Computed values

| Compound | Space group | Case | measured | Theory | Remark | Result |
|---|---|---|---|---|---|---|
| Zr8C4N3 | C2/m | - | - | DFT-r2SCAN | - | magnetic moment 0.0 μB per atom |
| cubic B7BrCr3O13 boracite | - | - | - | DFT-HSE06 | - | calculated least direct gap 4.39 eV |
| KP | P212121 | - | volume 27.59 Å³/atom (diffraction) | r²SCAN+rVV10 | - | volume 27 Å³ per atom |
| Bi2CaGe2 | P-1 | - | - | DFT-r2SCAN | - | density 6.84 g/cm³; energy above competing phases 219 meV/atom; cohesive energy 3.04 eV/atom; states at Fermi level 0.39 per eV per atom |
| Fe2O(SO4)2·8H2O | P-1 | - | - | the RPA on the spins' coupling (on r²SCAN+U's orbitals) | - | lead of parallel spins by the RPA -184 meV per magnetic atom; coupling across one anion by the RPA -183.6 meV |
| ClF3Ge2 | P213 | (201) slab | - | DFT-r2SCAN | perhaps lowered by a distortion | surface energy 0.1 J/m² |
| Ti6VMn6Fe2Ga2Si | C2/m | - | - | DFT-r2SCAN | - | volume 14 Å³ per atom |
| NOPZr2 | Pnma | - | - | r²SCAN+rVV10 | - | volume 14 Å³ per atom |
| As2O6Sr | P-31m | - | - | DFT-HSE06 | - | calculated band gap 5.7 eV |
| CaTi2Te5 | Cm | - | - | DFT-r2SCAN | - | formation energy -1.1 eV per atom |
| Mn2F5 | P-1 | double counting: following, bands: r2scan, kelvin: 600 | - | r²SCAN+DMFT at 600 K, paramagnetic | - | gap of the paramagnet by DMFT 3.5 eV; paramagnet's largest lasting local moment along one axis by DMFT 4.90 μB; largest instantaneous local moment along one axis by DMFT 4.91 μB |
| AgNaO2Xe | P-1 | - | - | DFT-r2SCAN | - | density 3.91 g/cm³; energy above competing phases 529 meV/atom; cohesive energy 2.06 eV/atom |